Calculated properties

Calculations on NiBBi (C2/m, monoclinic) with r²SCAN+rVV10 yield a calculated band gap E_g of 0.0 eV.

Calculations on ZrPtNa2O5 (Pnma, orthorhombic) with r2SCAN yield a calculated band gap E_g of 1.8 eV.

Calculations on ZnNiFeGaO5 (P-1) with r²SCAN+U yield a calculated band gap E_g of 1.9 eV.

With HSE06, we obtain for V2BaO2F8 (I-42d, tetragonal) a calculated band gap E_g of 5.8 eV.

Calculations on FeCuBaO3 (Pc, monoclinic) with r²SCAN+U yield a calculated band gap E_g of 0.9 eV.

With HSE06, we obtain for B6OS6 (P-3m1) a calculated band gap E_g of 3.4 eV.

Calculations on AlInTeSe (R3m, rhombohedral) with G0W0 with spin-orbit coupling yield a calculated band gap E_g of 1.0 eV.

With HSE06, we obtain for Ag2LiRbCl4 (I222, orthorhombic) a calculated band gap E_g of 2.9 eV.

Calculations on PrCo3Cu2 (P6/mmm) with r2SCAN (remark: 4f levels left out) yield a calculated band gap E_g of 0.0 eV.

With r²SCAN+rVV10, we obtain for MoTaRhO7 (C2, monoclinic) a calculated band gap E_g of 0.3 eV.

With r²SCANh, we obtain for Mn3YO5 (P63/mmc, hexagonal) a calculated band gap E_g of 1.4 eV.

With r²SCAN+rVV10, we obtain for SbAsSe4 (Cm, monoclinic) a calculated band gap E_g of 0.4 eV.

Calculations on Al4Fe4Ba4Li8As11P (Cmm2, orthorhombic) with r2SCAN yield a calculated band gap E_g of 0.0 eV.

Calculations on TaSn2Tl2O5 (P4mm, tetragonal) with r2SCAN yield a calculated band gap E_g of 0.0 eV.

Calculations on Mo16YO44 (P1, triclinic) with r²SCAN+U yield a calculated band gap E_g of 0.9 eV.

Calculations on C3Sb5As (C2/m) with r²SCAN+rVV10 yield a calculated band gap E_g of 0.0 eV.

With r2SCAN, we obtain for L10 NiCu (P4/mmm) a calculated band gap E_g of 0.0 eV.

Calculations on MoAl2O6 (Pbcn, orthorhombic) with r2SCAN yield a calculated band gap E_g of 2.1 eV.

Calculations on MgScCBr (P63mc, hexagonal) with HSE06 yield a calculated band gap E_g of 2.9 eV.

With r²SCAN+rVV10, we obtain for Au2RuSe3 (P-1) a calculated band gap E_g of 0.0 eV.

Calculations on RhBi4 (Ia-3d) with r²SCAN+rVV10 yield a calculated band gap E_g of 0.0 eV. Experiment gives RhBi4 (hexagonal) a band gap of 0 eV (a metal, no gap).

With HSE06, we obtain for alpha-As2Te3 (C2/m) a calculated band gap E_g of 0.8 eV. In the lab, it shows a band gap of 1.0 eV (monoclinic, 0 K).

With r2SCAN, we obtain for AuLi2F6 (P42/mnm, tetragonal) a calculated band gap E_g of 1.2 eV.

Calculations on rucklidgeite (PbBi2Te4) (R-3m) with r²SCAN+rVV10 yield a calculated band gap E_g of 0.8 eV. As measured, PbBi2Te4 (R-3m) has a band gap of 0.23 eV (an indirect gap, at 17 K, by angle-resolved photoemission, on a single crystal).